Simulation summary

A zinc-on-copper substitution (next to 2 Cu and 10 Pt) in Pt2Cu [C2/m] (25% Zn-doped) was studied in HSE12, where its DOS near E_F (about ±0.4 eV) equals 0.453 states/eV per atom. A palladium-on-iridium substitution in HfIrCu4 [F-43m] (1 out of 4) was studied in DFT-LDA, where its DOS near E_F (about ±0.4 eV) equals 0.540 states/eV per atom. Within DFT (r2SCAN), a neutral tellurium-site vacancy (next to 1 La and 5 Y) in LaY3Te4 [Cmmm] (simulation box of 48 atoms) is found to have a DOS near E_F (about ±0.4 eV) of 0.614 states/eV per atom. Neutral calcium on the lanthanum site in CaLaPt4Sn2 [P-6m2] (simulation box of 32 atoms) was studied in DFT (PBEsol), where its DOS near E_F (about ±0.4 eV) equals 0.491 states/eV per atom. Within r2SCAN+rVV10, a substitutional copper atom (12-fold site) in A15 chromium metal (1 out of 32) is found to have a DOS near E_F (about ±0.4 eV) of 0.761 states/eV per atom. Within hybrid DFT (HSE06), Ir2ZnAl [P4/mmm] is found to have a DOS near E_F (about ±0.4 eV) of 0.192 states/eV per atom. Within DFT (r2SCAN), LaMnGe [P4/nmm] (remark: doubtful: it relaxed to a cell whose proportions differ from the given one's by over 8%) is found to have a DOS near E_F (about ±0.4 eV) of 0.592 states/eV per atom, a spin polarisation in the vicinity of the Fermi level of -46.15 % and a max. atomic spin moment m_s of 4.044 μ_B. Experiment gives it an ordered moment of 2.41 μB (for Mn, 280 K, neutron powder diffraction). Within BLYP, a neutral calcium-site vacancy in CaYAuAg [F-43m] (simulation box of 32 atoms) is found to have a DOS near E_F (about ±0.4 eV) of 0.718 states/eV per atom. Within DFT-LDA, a neutral nickel interstitial in SrMoNiP2 [I-4m2] (simulation box of 25 atoms) is found to have a DOS near E_F (about ±0.4 eV) of 0.538 states/eV per atom. Hf3TaRu4 [P4/mmm] was studied in r2SCAN+SOC, where its DOS near E_F (about ±0.4 eV) equals 0.558 states/eV per atom. Ga substituting for Zn in ZnInGeAs3 [Cm] (1 in 6) was studied in DFT (PBEsol), where its DOS near E_F (about ±0.4 eV) equals 0.087 states/eV per atom. Within SG4, Ir5Ge7 [I4mm] is found to have a DOS near E_F (about ±0.4 eV) of 0.391 states/eV per atom. Ba2S [P4/nmm] was studied in r2SCAN+SOC, where its DOS near E_F (about ±0.4 eV) equals 0.758 states/eV per atom. Sc3CoAu2 [P4/mmm] was studied in DFT-LDA, where its DOS near E_F (about ±0.4 eV) equals 0.810 states/eV per atom, its spin polarisation in the vicinity of the Fermi level equals -0.17 % and its max. atomic spin moment m_s equals 0.356 μ_B. A sodium-on-calcium substitution in Sr2CaAu [Cmcm] (1 out of 6) was studied in OFR2, where its DOS near E_F (about ±0.4 eV) equals 0.897 states/eV per atom. Within DFT (r2SCAN), BaAg2InSe4 [I-42m] (remark: doubtful: the average over energy may be far from the value at the Fermi level itself, and can even change the other way) is found to have a DOS near E_F (about ±0.4 eV) of 0.276 states/eV per atom. An indium-on-antimony substitution in Hf3Ti7Ga3Sb3 [P-62m] (1 out of 6) was studied in DFT (r2SCAN), where its DOS near E_F (about ±0.4 eV) equals 0.686 states/eV per atom. Within r2SCAN+rVV10, a copper-on-palladium substitution in PdTeI [P4_2/mmc] (1 out of 8) is found to have a DOS near E_F (about ±0.4 eV) of 0.440 states/eV per atom. Within DFT (r2SCAN), a zinc-on-silver substitution in La5AgSn2 [I4/mmm] (1 out of 4) is found to have a DOS near E_F (about ±0.4 eV) of 1.018 states/eV per atom. ordered HfSb0.25As0.5P0.25 [P-6m2] was studied in r2SCAN+D3(BJ)+SOC, where its DOS near E_F (about ±0.4 eV) equals 0.280 states/eV per atom. An aluminum-on-tin substitution (site 1 of 3) in Ba2CuZn3Sn4 [C222] (1 out of 12) was studied in HSE12s (remark: doubtful), where its DOS near E_F (about ±0.4 eV) equals 0.288 states/eV per atom. Within rVV10, a neutral W interstitial in W2TiMoSe8 [Pmm2] (24-atom cell) (remark: doubtful: the cells may differ in a second way, such as a distortion that only some of them made, so their differences needn't come from the stated change) is found to have a DOS near E_F (about ±0.4 eV) of 0.430 states/eV per atom. A neutral Y-on-In antisite (9-fold site) in Y3PdIn5 [P31m] (27-atom cell) was studied in DFT (PBEsol), where its DOS near E_F (about ±0.4 eV) equals 0.494 states/eV per atom. A neutral tin-site vacancy in BaAu2AlSn [P4/nmm] (simulation box of 30 atoms) was studied in DFT (r2SCAN), where its DOS near E_F (about ±0.4 eV) equals 0.448 states/eV per atom.